DFT results

r2SCAN+rVV10 gives monoclinic La2I5 (P2_1/m) a formation energy per atom of -1.7 eV per atom.
PBE predicts that L21 SnPd2Tm has a cell volume per atom of 19 Å³/atom. When SnPd2Tm (Fm-3m) is measured, the volume is 19.14 Å³/atom (diffraction).
HSE06 gives orthorhombic AlLiF4 (Pnc2) a formation energy per atom of -3.5 eV per atom.
PBE predicts that orthorhombic YEr2O4I (Cmcm) (remark: 4f moments left out) has a net magnetic moment μ of 0.0 Bohr magnetons per atom.
PBE gives hexagonal BiCa3BO3 (P6_3/mmc) a cell volume per atom of 19 Å³/atom.
r2SCAN predicts that Pb2FeCl2F4 (I4/mmm) has a ρ of 6.18 g cm⁻³, a cohesive energy (E_coh) of 3.88 eV per atom and a density of states at the Fermi level of 0.248 per eV per atom.
r2SCAN+rVV10 gives tetragonal BeS2O7 (P-42_1m) a cell volume per atom of 12 Å³/atom.
r2SCAN+rVV10 predicts that orthorhombic BiAuK2 (Cmcm) has a bulk modulus B of 19 GPa.